DFT results

[r²SCAN] MnTe [Cmcm] (remark: doubtful: it relaxed to a cell whose proportions differ from the given one's by over 8%): computed band gap = 0.80 eV; vs observed: MnTe (P63/mmc): band gap = 1.27 eV
[LDA] InCl [I4/mmm]: computed band gap = 1.06 eV
[PBEsol] diamond (C), ε_biax = +1% in the (110) plane: computed band gap = 3.88 eV; vs observed: unstrained C (diamond, Fd-3m): band gap = 5.45 eV
[HSE06@PBE] Li2CdZnF6 [R3]: computed band gap = 6.29 eV
[PBE] orthorhombic perovskite ScYO₃: computed band gap = 4.45 eV; vs observed: ScYO3 (phase not stated): band gap = 5.8 eV (film, co-sputtered on Ge)
[LAK] ordered Si₀.₃₇₅Ge₀.₆₂₅ [Pmm2]: computed band gap = 0.99 eV
[PBE] VWO₄ [I4̄m2]: computed band gap = 0.00 eV
[PBE] ordered Mo₂Se₀.₇₅Te₀.₂₅ [P3m1]: computed band gap = 0.00 eV
[r²SCAN] ordered Si₂.₅Ge₀.₅C₂ [Imm2], ε_biax = -1.5% in the (001) plane: computed band gap = 0.00 eV
[HSEsol] SnYSbS₄, atomically thin sheet: computed band gap = 1.30 eV
[HSE06@PBE] PbZrSr₂O₆ [P4/mmm]: computed band gap = 3.15 eV
[HSE06@PBE] Mg₂GeO₄ [P3̄m1], ε_biax = -1% in the (0001) plane: computed band gap = 5.16 eV; vs observed: Mg2GeO4 (spinel, Fd-3m): optical gap = 5.1 eV (film, spectroscopic ellipsometry)